Crystal & Symmetry & Case & Functional & Remark & Result & lab value \\
\hline
Ba2Au4ZnGe3 & P-4m2, tetragonal & - & r²SCAN+SOC & - & near-Fermi-level density of states (DOS, window half-width ≈ 0.4 eV) 0.417 states/eV per atom & - \\
BaRuPF & P4/nmm, tetragonal & - & PET-MAD-S 1.6 (machine-learned potential) & - & ΔH_f -2.3 eV/atom & - \\
ZrTiO4 (001) surface & P21, monoclinic & 15.3-Å-thick slab & WC & - & electron affinity 1.4 eV & - \\
Mn2Rh9Ni & P4/mmm, tetragonal & - & DFT-r2SCAN & doubtful & lattice constant a 3.780 Å; lattice constant c 11.36 Å & - \\
Hf2GeN & P63/mmc, hexagonal & - & PET-MAD-S 1.6 (machine-learned potential) & - & lowest optical phonon frequency at Γ (imaginary shown as negative) 74.05 cm⁻¹ & - \\
Mg3Y2Au4 & P-3m1 & - & MS0 & - & near-Fermi-level density of states (DOS, window half-width ≈ 0.2 eV) 0.527 states/eV per atom & - \\
YSn3 & - & thin film exposing the (111) face, ≈11 Å thick, Sn → Pd substitution at the outermost Sn sites & AM05 & doubtful & near-Fermi-level density of states (DOS, window half-width ≈ 0.2 eV) 0.295 states/eV per atom & - \\
YbPd2Si & Pnma, orthorhombic & - & DFT-PBEsol & - & mean atomic volume 17 Å³ per atom & volume = 16.92 Å³/atom (298 K, diffraction) \\